Calculated properties

| Compound | Symmetry | Case | Theory | Remark | Result | observed |
|---|---|---|---|---|---|---|
| ScZrBi | I4/mmm | - | hybrid DFT (HSE06) | - | elastic constant C33 166.8 GPa; elastic constant C44 36.70 GPa; Poisson's ratio (Hill average) 0.304; longitudinal speed of sound in a polycrystal 4.078 km/s; transverse speed of sound in a polycrystal 2.163 km/s; elastic Debye temperature 249.2 K | - |
| Rb2LaBiTe4 | P2/m | - | DFT (r2SCAN) | doubtful | electron effective mass 0.29 m_e | - |
| Al₄N₃P | Cm | +0.75% shear deformation between [010] and [100] | hybrid DFT (HSE06) | - | theoretical band gap 1.2 eV | - |
| Li₃TaO₄ | I-42m | - | GAM | - | volume 12 Å³/atom | Li3TaO4 (C2/c): volume 9.39 Å³/atom (diffraction) |
| Ti₄AuInN₂ | P-6m2 | - | DFT (r2SCAN) | - | volume 14 Å³/atom | - |
| PdCu₄ | I4/m | - | PET-OMat-S (machine-learned potential) | - | formation energy -0.1 eV/atom | - |
| Ba₂AgCuTe₂F₂ | P-4m2 | at 1 GPa | DFT (r2SCAN) | without LO-TO splitting | highest zone-center phonon 250 cm-1 | - |
| LiZnSeCl | R3m | - | DFT (r2SCAN) | - | electron effective mass 0.20 m_e | - |